LuY5Bi6 in C2/m
functional: DFT-PBEsol
atomic volume: 30.1 A^3/atom

SnSi2 in Pmna, orthorhombic, +3% uniaxial strain along [010]
functional: DFT-PBEsol
atomic volume: 23.8 A^3/atom

Ga2SbB2As5 in Imm2
functional: DFT-PBEsol
atomic volume: 19.4 A^3/atom

WAs in Pnma, orthorhombic
functional: DFT-PBEsol
atomic volume: 16.0 A^3/atom

Sc2Y2GaN5 in R-3m, rhombohedral
functional: optB88-vdW
atomic volume: 12.5 A^3/atom

IrPt5 in C2/m, monoclinic, at 16 GPa
functional: DFT (r2SCAN)
atomic volume: 14.4 A^3/atom

TaNbV2S6 in R3
functional: DFT-PBEsol
atomic volume: 16.4 A^3/atom

Ti5S2Se4Te4 in P3m1, trigonal
functional: rev-vdW-DF2
atomic volume: 23.1 A^3/atom

InAu2Bi in Pmma, orthorhombic
functional: DFT-PBEsol
atomic volume: 23.7 A^3/atom

CsIn3 in I-4m2, tetragonal, -1.5% uniaxial strain along [001]
functional: DFT-PBEsol
atomic volume: 34.0 A^3/atom
lab value: unstrained CsIn3 (I-4m2): volume = 34.77 Å³/atom (diffraction)

BaIrO2 in Cmcm, orthorhombic
functional: DFT (r2SCAN)
atomic volume: 17.2 A^3/atom

NaLiSn4Cl10 in I422, tetragonal, at 4 GPa
functional: DFT (r2SCAN)
atomic volume: 22.6 A^3/atom

PbRuO3 in Pnma, orthorhombic
functional: DFT (r2SCAN)
remark: doubtful
atomic volume: 12.4 A^3/atom

Sr2NiCuP2 in P-6m2
functional: PET-OMat-S (machine-learned potential)
atomic volume: 20.5 A^3/atom

Mg3Hg2Se5 in R3m, rhombohedral
functional: SevenNet-l3i5 (machine-learned potential)
atomic volume: 28.6 A^3/atom

Hf2Pt3SSe9 in Cm, monoclinic
functional: r²SCAN+D3(BJ)
atomic volume: 22.6 A^3/atom

CuMoF6 in P63/mmc, hexagonal
functional: DFT (r2SCAN)
atomic volume: 14.2 A^3/atom

MgCd3SeTe3 in R3m, rhombohedral
functional: DFT-PBEsol
atomic volume: 32.2 A^3/atom

rock salt zinc sulfide in Fm-3m, cubic, -0.8% biaxial strain in the (001) plane
functional: DFT (LDA)
atomic volume: 15.1 A^3/atom
lab value: unstrained ZnS (4-layer polytype, P63mc): volume = 19.81 Å³/atom (diffraction)

Cd4HgSeTe4 in I4mm, tetragonal
functional: PET-OMAD-S (machine-learned potential)
atomic volume: 26.2 A^3/atom

Pb3Cd2S5 in R-3m
functional: hybrid DFT (HSE06)
atomic volume: 23.9 A^3/atom

CrCoPt6 in P4mm, tetragonal, +1% biaxial strain in the (001) plane
functional: DFT-PBEsol
atomic volume: 14.4 A^3/atom

TaNiGe in P-62m
functional: DFT-PBEsol
atomic volume: 14.0 A^3/atom

Co3Ni in P63/mmc
functional: AM05
atomic volume: 10.3 A^3/atom

MgLa2SnO6 in R-3, rhombohedral
functional: SG4
atomic volume: 12.7 A^3/atom

WRh3 in P63/mmc, hexagonal
functional: PET-OMat-S (machine-learned potential)
atomic volume: 14.3 A^3/atom
lab value: volume = 14.00 Å³/atom (diffraction)

MoNi5 in P-62m
functional: TM
atomic volume: 11.2 A^3/atom

BaCuGa2 in Cmcm, orthorhombic
functional: PET-OMAD-S (machine-learned potential)
atomic volume: 22.1 A^3/atom

rock salt sodium chloride, +2.25% biaxial strain in the (110) plane
functional: DFT (LDA)
atomic volume: 20.9 A^3/atom
lab value: unstrained NaCl (Fm-3m): volume = 22.43 Å³/atom (298 K, diffraction)

MgHg2Zn2Te5 in Imm2, orthorhombic
functional: DFT-PBEsol
atomic volume: 31.6 A^3/atom

Rb2NaAuH6 in I4/mmm, tetragonal
functional: PET-MAD-S 1.6 (machine-learned potential)
atomic volume: 17.3 A^3/atom

TaW2S2Se4 in P3m1
functional: r²SCAN+D3(BJ)
atomic volume: 20.7 A^3/atom